Calculated properties

| Crystal | Symmetry | System | Theory | Result | expt. |
|---|---|---|---|---|---|
| UReB₃ | #194 | (0001) in-plane biaxial strain of +1.2% | GGA-PBEsol | cell volume per atom 11.3 Å³/atom | unstrained UReB3 (P63/mmc): volume = 11.40 Å³/atom (diffraction) |
| CsTiS₂ | #160 | - | HSE | maximum site-projected spin moment 0.890 μB | - |
| Ga₄AlBAs₄Sb₂ | #8 | - | GGA-PBEsol | cell volume per atom 22.7 Å³/atom | - |
| Ca₂HfTiO₆ | #87 | pressure: 3 GPa | PBE0 | theoretical bandgap energy 5.39 eV | - |
| ZrGaAl2 | I4/mmm | - | RPA@r2SCAN | formation energy per atom -0.53 eV per atom | - |
| tausonite (SrTiO₃) | - | (111) in-plane biaxial strain of +2.4% | GGA-PBEsol | unit-cell edge length a 3.935 Å; mass per unit volume 5.005 g/cm3; mean NN distance 2.123 Å; minimum first-shell distance around Ti 1.968 Å; distance from Ti to its farthest first-shell neighbor 1.968 Å; lattice strain Δd/d0 of the (111) planes -1.458 % | unstrained SrTiO3 (Pm-3m): density = 5.13 g/cm³ (synthetic); unstrained SrTiO3 (cubic perovskite, Pm-3m): a = 3.9 Å (ceramic, 298 K, powder XRD) |
| Pb₄SnSe₃Te₂ | #107 | (001) in-plane biaxial strain of -2% | HSE | unit-cell edge length a 4.363 Å; cell parameter along the c axis 31.93 Å; mass per unit volume 7.865 g/cm3; mean NN distance 2.975 Å; minimum first-shell distance around Pb 2.932 Å; distance from Pb to its farthest first-shell neighbor 3.689 Å | - |
| MnCo₂In₃ | #123 | - | MS-B86bl | mean density of states in a window of roughly ±0.2 eV centred on EF 0.581 states/eV per atom; spin polarisation near the Fermi level -23.29 %; maximum site-projected spin moment 3.329 μB | - |
| Sr₂Co₂In | #71 | alternating spin-up and spin-down (001) planes | r²SCAN | mean density of states in a window of roughly ±0.4 eV centred on EF 0.641 states/eV per atom; maximum site-projected spin moment 1.915 μB; ΔE vs. the FM-initialized calculation 10.04 meV per Co atom | - |
| NaLiZnO₂ | #156 | uniaxially strained by -1.2% along [0001] | HSE | cell volume per atom 10.8 Å³/atom | - |
| cubic perovskite CdTiO3 | Pm-3m | - | GGA-PBEsol | mean density of states in a window of roughly ±0.2 eV centred on EF 0.111 states/eV per atom; relative energy vs. the Pna21 polymorph 173.5 meV/atom | - |
| CoNiP | #129 | - | MACE-MPA-0 (machine-learned potential) | cell volume per atom 10.9 Å³/atom | - |